{"compound": "InVF₃", "space_group": "Pm-3m, No. 221", "system": "-3% biaxial strain in the (111) plane", "method": "WC", "cell volume per atom [Å³ per atom]": 14}
{"compound": "Sc₂LaNC₂", "space_group": "P-3m1, No. 164", "method": "WC", "cell volume per atom [Å³ per atom]": 14}
{"compound": "SnCu₂Au", "space_group": "Amm2, No. 38", "method": "SOGGA", "cell volume per atom [Å³ per atom]": 15}
{"compound": "InNbO₄ (indium niobate)", "space_group": "C2/m, No. 12", "experimental value": "InNbO4 (P2/c): volume = 11.96 Å³/atom (diffraction)", "method": "r2SCAN", "cell volume per atom [Å³ per atom]": 14}
{"compound": "Ni₃Mo", "space_group": "P6₃/mmc, No. 194", "experimental value": "Ni3Mo (Pmmn): volume = 11.90 Å³/atom (diffraction)", "method": "r2SCAN", "cell volume per atom [Å³ per atom]": 12}
{"compound": "NiRhIrHf", "space_group": "Pmmm, No. 47", "method": "r2SCAN", "cell volume per atom [Å³ per atom]": 14}
{"compound": "wurtzite CdSe", "space_group": "P63mc", "system": "+1% biaxial strain in the (10-10) plane", "experimental value": "unstrained CdSe (P63mc): volume = 28.05 Å³/atom (diffraction)", "method": "PET-OMat-S (machine-learned potential)", "cell volume per atom [Å³ per atom]": 30}
{"compound": "ZnGa₂", "space_group": "C2/m, No. 12", "method": "HSE06", "cell volume per atom [Å³ per atom]": 17}
{"compound": "ZnN2F2", "space_group": "C2/m", "method": "vdW-DF2", "cell volume per atom [Å³ per atom]": 15}
{"compound": "SrBa₃Ge₂Se₈", "space_group": "Pm, No. 6", "method": "WC", "cell volume per atom [Å³ per atom]": 30}
{"compound": "Th₂HfO₃I₆", "space_group": "Cm, No. 8", "method": "r2SCAN+D3(BJ)", "cell volume per atom [Å³ per atom]": 27}
{"compound": "NbScP₂", "space_group": "R3m, No. 160", "method": "MACE-MPA-0 (machine-learned potential)", "cell volume per atom [Å³ per atom]": 17}
{"compound": "Ga₂In₂As₃Sb", "space_group": "P3m1, No. 156", "system": "at 1.5 GPa", "method": "r2SCAN+D3(BJ)-ATM", "cell volume per atom [Å³ per atom]": 26}
{"compound": "Al₂Co", "space_group": "Fm-3m, No. 225", "method": "LDA", "cell volume per atom [Å³ per atom]": 14}
{"compound": "WO₃ (tungsten(VI) oxide)", "space_group": "P-42₁m, No. 113", "system": "-1.5% biaxial strain in the (100) plane", "experimental value": "unstrained WO3 (P21/c): volume = 13.22 Å³/atom (diffraction)", "method": "vdW-DF-C09", "cell volume per atom [Å³ per atom]": 13}
{"compound": "Mo₃S₅Te", "space_group": "P31m, No. 157", "method": "rVV10", "cell volume per atom [Å³ per atom]": 20}
{"compound": "HfSn2S4Se2", "space_group": "Cm", "system": "+2.4% biaxial strain in the (001) plane", "method": "HSE06+D3(BJ)", "cell volume per atom [Å³ per atom]": 23}
{"compound": "Sn₄PdCo₂", "space_group": "R-3m, No. 166", "system": "+1.5% biaxial strain in the (0001) plane", "method": "HSE03", "cell volume per atom [Å³ per atom]": 19}
{"compound": "CuTiZr₂", "space_group": "P4/mmm, No. 123", "method": "PET-MAD-S 1.6 (machine-learned potential)", "remark": "doubtful: it relaxed to a cell whose proportions differ from the given one's by over 8%", "cell volume per atom [Å³ per atom]": 19}
{"compound": "CuCo₂Nb", "space_group": "Fm-3m, No. 225", "system": "+1.5% biaxial strain in the (001) plane", "method": "r2SCAN", "cell volume per atom [Å³ per atom]": 12}
{"compound": "CsSrBi", "space_group": "P4/nmm", "method": "BLYP", "cell volume per atom [Å³ per atom]": 54}
{"compound": "AuMoTa₂", "space_group": "Fm-3m, No. 225", "method": "MACE-MPA-0 (machine-learned potential)", "cell volume per atom [Å³ per atom]": 17}
{"compound": "Cd₂SnTe₃", "space_group": "Ama2, No. 40", "method": "PET-OMat-S (machine-learned potential)", "cell volume per atom [Å³ per atom]": 30}
{"compound": "WSTe", "space_group": "Cm, No. 8", "method": "rVV10", "cell volume per atom [Å³ per atom]": 22}